Simulation summary

Crystal	Symmetry	Case	Theory	Remark	Result	experimental value
h-magnesium oxide	P6_3/mmc, no. 194	ε_biax = -2.4% in the (11-20) plane, all other strains zero	HSE06@PBE	-	theoretical lowest direct bandgap 5.160 eV	unstrained MgO (Fm-3m): band gap 7.7 eV (approximate)
wurtzite zinc telluride	P6_3mc, no. 186	-	LDA	-	c33 109.3 GPa; c44 21.25 GPa; Poisson's ratio (Voigt–Reuss–Hill average) 0.297; polycrystalline longitudinal elastic wave velocity v_l 3.908 km s⁻¹; isotropic aggregate V_S 2.101 km s⁻¹; Debye temperature from elastic constants 231.8 K	ZnTe (F-43m): Poisson's ratio 0.31, longitudinal speed of sound 3.8 km/s (298 K); ZnTe (cubic, F-43m): Debye temperature 225 K (single crystal)
Cu3S2Se	P-6m2, no. 187	ε_biax = -4.5% in the (0001) plane, all other strains zero	SevenNet-l3i5 (machine-learned potential)	-	energy relative to the unstrained structure 53.83 meV/atom; avg. in-plane stress (+ = tension) -12.14 GPa	-
ZnN4H8Br2	C2/m	+2% biaxial strain in the (001) plane	r²SCAN	-	average electron effective mass 0.59 m_0	-
BaZrO2Cl2	P4mm, no. 99	8 GPa	GGA-PBEsol	-	average electron effective mass 0.69 m_0	-
ZrAsBr	-	2D sheet, +4% in-plane biaxial strain	GGA-PBEsol	without LO-TO splitting	top zone-centre optical mode 245 cm-1	-
GaAl2P3	I-4m2, no. 119	-2% equibiaxial strain in (100)	GW (G0W0@PBEsol)	-	theoretical lowest direct bandgap 2.349 eV	-
LiMgH2	P4/mmm, no. 123	10 GPa	GGA-PBEsol	-	average volume per atom 10 Å3/atom	-
WSSe	P-3m1, no. 164	uniaxial [11-20] strain of +2%	PBE+D3(BJ)	doubtful	average electron effective mass 0.53 m_0	-
zinc metasilicate (ZnSiO3)	Ibam, no. 72	uniaxial [010] strain of -1%	GGA-PBEsol	-	maximum first-shell O–neighbour separation r_max 1.633 Å; average Poisson strain 0.423 %	-
LiAgH2	R-3m	-	LDA	-	c44 33.37 GPa	-
HfPtSi	Pnma, no. 62	+0.5% equibiaxial strain in (001)	GGA-PBEsol	-	wavenumber of the lowest-lying optical phonon at the Brillouin zone centre (negative if imaginary) 72.95 cm-1	-
MoReS2Se2	P-6m2, no. 187	-	PBE+D3(BJ)	-	heat of formation -0.5 eV atom⁻¹	-
CuInSTe	I2_12_12_1, no. 24	-	PET-OMat-S (machine-learned potential)	-	wavenumber of the lowest-lying optical phonon at the Brillouin zone centre (negative if imaginary) 54.95 cm-1	-
InAl2GaO6	R3, no. 146	-	LDA	-	unit-cell edge length a 4.981 Å; cell length c 13.22 Å; density 5.864 g/cm3; average distance from each atom to its closest neighbor 1.896 Å	-
TlSe-type thallium indium disulfide	-	-	r²SCAN	doubtful	average ε_∞ 6.905; static refractive index n(0) averaged over directions 2.628	TlInS2 (C2/c): electronic permittivity 6.55 (in the basal plane, 300 K, Wemple-DiDomenico fit to the visible and near-infrared index), refractive index 2.56 (in the basal plane, 300 K, Wemple-DiDomenico fit to the index from reflection and transmission)
Ag2NiSn	Pm, no. 6	+1.2% equibiaxial strain in (001)	GGA-PBE	-	electronic DOS in a window of about ±0.2 eV centered on the Fermi energy 0.400 states/eV per atom; energy relative to the unstrained structure 1.617 meV/atom; avg. in-plane stress (+ = tension) 1.292 GPa	-
Pb2MoWO8	I-4, no. 82	uniaxial [110] strain of -1%	GGA-PBEsol	-	energy relative to the unstrained structure 0.463 meV/atom; axial stress under uniaxial loading (tensile positive) -0.899 GPa	-
MgYLuO4	I4mm, no. 107	-	LDA	-	average volume per atom 11 Å3/atom	-
orthorhombic silicon diphosphide	Pbam, no. 55	[010]–[001] shear strain: +4.5%	PET-OMat-S+D3(BJ) (machine-learned potential)	-	energy relative to the unstrained structure 2.111 meV/atom; shear stress component 0.685 GPa	-
MnGeO3	R3c	at 2.5 GPa	PBEsol+U	not the ground state	average volume per atom 10 Å3/atom	MnGeO3 (Pbca) at ambient pressure: volume 12.07 Å³/atom (diffraction)
Ga3As2Sb	Cm, no. 8	-	r²SCAN	-	density 5.385 g/cm3; average distance from each atom to its closest neighbor 2.485 Å; unit-cell edge length a 21.38 Å; length of lattice vector b 4.123 Å; cell length c 7.135 Å; conventional unit cell angle β 109.5 degrees	-
GaAl3PSbAs2	Amm2, no. 38	+2.4% equibiaxial strain in (001)	GFN1-xTB (tight binding)	-	energy relative to the unstrained structure 5.618 meV/atom; avg. in-plane stress (+ = tension) 1.544 GPa	-
CSi3	P-4m2, no. 115	-	GGA-PBE	-	c44 111.1 GPa	-
Ce3HfO8	C2/m, no. 12	-	HSE03	-	theoretical band gap E_g 3.4 eV	-
ZrTiN2	P-6m2	-	LDA	doubtful	mean magnitude of the group velocity on the Fermi surface 4.406 10⁵ m/s	-
Sn2Cd2Se3Te	Pmmm, no. 47	+0.75% equibiaxial strain in (001)	GGA-PBE	-	theoretical band gap E_g 0.0 eV	-
B2 cobalt aluminide	Pm-3m, no. 221	uniaxial [111] strain of +4.5%	EAM (force field)	-	energy relative to the unstrained structure 18.10 meV/atom; axial stress under uniaxial loading (tensile positive) 10.92 GPa	-
CdInAlO4	R3m, no. 160	-	GGA-PBE	without LO-TO splitting	top zone-centre optical mode 649 cm-1	-
carbon dioxide (CO2)	Ima2, no. 46	-	GGA-PBEsol	-	average volume per atom 9 Å3/atom	CO2 (Pa-3): volume 14.82 Å³/atom (150 K, diffraction)
Si4C3Ge	P-4m2, no. 115	-	PBE+D3(BJ)	-	average volume per atom 12 Å3/atom	-
wurtzite CdSe	P63mc	-	r²SCAN+rVV10	-	theoretical lowest direct bandgap 1.065 eV	band gap 1.7 eV (hexagonal)